SrLa2Se4 [I-42d] | DFT (r2SCAN) | calculated E$_g$^dir: 2.29 eV
ZnHPO4·H2O [P-1] | the Bethe-Salpeter equation for an X-ray absorption spectrum (on r2SCAN's bands) (remark: at one of O's 5 sites) | Bethe–Salpeter O 1s photoabsorption cross section at the lowest-energy peak: 2.47 Mb
CuZn$_2$AlSe$_4$ [I$\bar{4}$2m, no. 121] | DFT (r2SCAN) | formation energy per atom: -0.8 eV atom⁻¹
Ca$_2$SnO$_4$ [Pbam, no. 55] | hybrid DFT (HSE06) | average volume per atom: 13 Å³/atom [expt.: volume = 13.02 Å³/atom (diffraction)]